Calculated properties

## ClSSc (R3m, No. 160)
HSE06+D3 results
V/N: 29.5 Å^3/atom

## inverse Heusler AlCoMn2 (F-43m, No. 216)
PBEsol results
remark: doubtful
V/N: 11.2 Å^3/atom

## NbSe4Te2V2 (P-6m2, No. 187)
rev-vdW-DF2 results
V/N: 22.7 Å^3/atom

## 2H-Si
PET-MAD-S 1.6 (machine-learned potential) results
V/N: 20.2 Å^3/atom
observed: Si (Fd-3m): volume 20.02 Å³/atom (298 K, diffraction)

## Heusler Co2FeGe
r2SCAN results
V/N: 11.6 Å^3/atom

## CGe4Si4Sn (Cm, No. 8)
r²SCANh+SOC results
V/N: 19.8 Å^3/atom

## Ni9Sb2Zn (I4/mmm, No. 139), 56% unlike-species pairs, I4/mmm ordering
PBEsol results
V/N: 11.9 Å^3/atom

## Ge3SiTi2V6 (C2, No. 5)
PBEsol results
V/N: 14.1 Å^3/atom

## scheelite-type CaMoO4 (I4_1/a, No. 88), +1% (001) biaxial strain
SevenNet-0 (machine-learned potential) results
V/N: 13.7 Å^3/atom
observed: unstrained CaMoO4 (I41/a): volume 12.98 Å³/atom (diffraction)

## BaSrIrO4 (Cmcm)
PBEsol results
V/N: 14.4 Å^3/atom

## InPd3 (Pm-3m, No. 221), +1.2% (110) biaxial strain
PET-OMAD-S (machine-learned potential) results
V/N: 15.8 Å^3/atom

## Al3Sc2Ti2W (I-4m2, No. 119)
PET-OMat-S (machine-learned potential) results
V/N: 17.6 Å^3/atom

## alpha2-AlTi3, -0.5% (11-20) biaxial strain
MACE-MPA-0+D3(BJ) (machine-learned potential) results
V/N: 15.9 Å^3/atom
observed: unstrained AlTi3 (P63/mmc): volume 16.72 Å³/atom (300 K, diffraction)

## CoOSc2 (R-3m, No. 166)
r²SCAN+rVV10 results
V/N: 13.4 Å^3/atom

## AlMn2Pt (P4/mmm, No. 123)
AM05 results
remark: not the ground state
V/N: 13.1 Å^3/atom

## Rb2SiH6 (Fm-3m), -3% biaxial strain in the (111) plane
HSE06 results
V/N: 14.4 Å^3/atom

## HfNi3P4PdTi2 (Pm, No. 6)
MS-B86bl results
V/N: 14.1 Å^3/atom

## S2Sb2Sn2Te3 (Cm, No. 8), -1.5% (100) biaxial strain
PBEsol results
V/N: 28.7 Å^3/atom

## GaSeTeTl (P-6m2, No. 187), -3% (0001) biaxial strain
r²SCAN+D3(BJ) results
V/N: 29.3 Å^3/atom

## Hf6CN5 (C2/m), -2.4% uniaxial strain along [010]
MACE-MPA-0 (machine-learned potential) results
V/N: 11.6 Å^3/atom

## ordered Nb2W2.5Mo0.5 (P4/mmm, No. 123), uniaxial strain ε = -0.8% along [100]
PBEsol results
V/N: 16.2 Å^3/atom

## Cu16Rh4Ta3Ti (P-43m, No. 215), P = 8 GPa
PBEsol results
V/N: 12.1 Å^3/atom

## Mn2InGa (P4/mmm)
r2SCAN results
remark: doubtful
V/N: 16.4 Å^3/atom

## Ge2O8TaY (I-4m2, No. 119)
LAK results
V/N: 12.1 Å^3/atom